r2SCAN run on tetragonal intermetallic Mn9Au31 in P4/m finished: bulk elastic modulus = 141 GPa
r2SCAN+rVV10 run on monoclinic ordered AgTe0.5SeS0.5 in Cc finished: bulk elastic modulus = 21 GPa
r2SCAN run on monoclinic rubidium gadolinium tungsten oxide RbGdW2O8 in C2/c finished: bulk elastic modulus = 100 GPa
r2SCAN run on orthorhombic Rb2SeOF4 in Cmcm finished: bulk elastic modulus = 27 GPa
r2SCAN run on SrBON in P21/c finished: bulk elastic modulus = 85 GPa
r2SCAN run on tetragonal intermetallic Ca5Rh2Ag in I4/mcm finished: bulk elastic modulus = 36 GPa
r2SCAN run on tetragonal intermetallic LaPt2CuGa in I-4m2 finished: bulk elastic modulus = 126 GPa
r2SCAN+U run on CuNi2(PO4)2 in P21/c finished: bulk elastic modulus = 106 GPa
r2SCAN run on Sr3Pd4In4 in Immm finished: bulk elastic modulus = 67 GPa
r2SCAN+rVV10 run on monoclinic Hg2OI in C2/c finished: bulk elastic modulus = 43 GPa
r2SCAN run on orthorhombic intermetallic RhPdAuSn in Pmmm finished: bulk elastic modulus = 173 GPa
r2SCAN run on ZnV2O6 in Pbcn finished: bulk elastic modulus = 161 GPa [measured: ZnV2O6 (monoclinic ambient phase, C2/m): bulk modulus = 129 GPa (300 K, high-pressure synchrotron powder XRD)]
r2SCAN run on Ba2Au4Zn3In in P-4m2 finished: bulk elastic modulus = 64 GPa
r2SCAN run on rhombohedral intermetallic Sr3Ni2Al7 in R-3m finished: bulk elastic modulus = 64 GPa
r2SCAN run on trigonal gallium aluminum oxide Ga2Al4O9 in P-3c1 finished: bulk elastic modulus = 249 GPa
r2SCAN run on orthorhombic intermetallic SrSn5 in Immm finished: bulk elastic modulus = 43 GPa